Simulation summary

Q: What does r²SCAN+rVV10 give for TaPt3(001) surface in Pmmn, No. 59?
A: The surface energy is 2.37 J m-2.

Q: What does r²SCAN+U give for Ruddlesden-Popper Sr3Fe2O7 (remark: the magnetic order is undecided)?
A: The maximum on-site magnetic moment is 3.48 μB, the Js is 0.62 T, the Fermi-level spin polarization magnitude is 100 % and the ferromagnetic stabilization energy relative to the lowest competing magnetic order is 1.5 meV per magnetic atom.
Experiment gives it an ordered moment of 3.58 μB (for Fe, give or take 0.11, the in-plane moment of an elliptical helix, smaller along c, at 10 K, by neutron diffraction, on a single crystal).

Q: What does RPA, on RPBE's structures give for Ta3B2(100) surface in P4/mbm, No. 127?
A: The RPA adsorption energy of CO is -2.12 eV.

Q: What does BEEF-vdW, on RPBE's structures give for the (111) surface of Au4In3Sb in Pmm2?
A: The H adsorption energy (BEEF-vdW) is 0.57 eV, the CO adsorption energy (BEEF-vdW) is -0.06 eV and the BEEF-vdW adsorption energy of H relative to that of CO is 0.63 eV.

Task: estimate the r²SCAN+U result for CoTi2O5 (cobalt dititanate) in Cmcm, No. 63.
Answer: decomposition energy per O2 released 5.35 eV per molecule and first-step weight loss due to O2 release 6.8 %

Task: estimate the r2SCAN result for Cs2Rb4O in I4/mmm, No. 139 (remark: the magnetic order is undecided).
Answer: total magnetic moment per atom 0.07 μ_B/atom

Q: What does r²SCAN+rVV10 give for Nd5Te7 in C2/m, No. 12?
A: The E_f is -1.71 eV per atom.

Q: What does r2SCAN give for a He interstitial (He_{i}) in Ti2SiC MAX phase?
A: The binding energy (BE) of one additional He atom is -3.09 eV, the relaxation volume of one He interstitial is 8.7 Å^3 and the Δμ_tot of the cell upon incorporation of a single He atom is 0.00 μB.

Q: What does r2SCAN give for Fe5NiGa6 in Cmmm, No. 65?
A: The E_f is -0.11 eV per atom.

Task: estimate the r2SCAN result for a Co interstitial (Co_{i}) in HfSi2O6 in C2/c, No. 15.
Answer: binding energy (BE) of one additional Co atom -4.19 eV, relaxation volume of one Co interstitial 5.6 Å^3 and Δμ_tot of the cell upon incorporation of a single Co atom 1 μB

Q: What does r2SCAN give for Be2SnSiP4(102) surface in I-4, No. 82?
A: The surface energy is 1.11 J m-2.

Task: estimate the r2SCAN result for AuCu3-type NdPt3(111) surface.
Answer: vacuum work function 4.01 eV

Task: estimate the r²SCAN+rVV10 result for kesterite Ag2ZnSnTe4.
Answer: elongation of the Wulff polyhedron 1.02, ECS flatness 1, average surface energy of the equilibrium crystal shape 0.43 J m-2, formation energy at a particle size of 5 nm -0.127 eV per atom, equilibrium morphology sphericity 0.93 and relative area of the {001} form in the equilibrium morphology 0.0 %

Task: estimate the r2SCAN result for NiAuIn2 in P-3m1.
Answer: shear modulus 28 GPa and Young's modulus E 76 GPa

Q: What does r2SCAN give for CaNi4C in P6/mmm?
A: The E_f is -0.11 eV per atom.

Task: estimate the r2SCAN result for Fe5Si3O12 in Cc, No. 9.
Answer: volume per atom 10.0 Å^3/atom
Experiment gives Fe5Si3O12 (Ia-3d) a volume of 10.06 Å³/atom (diffraction).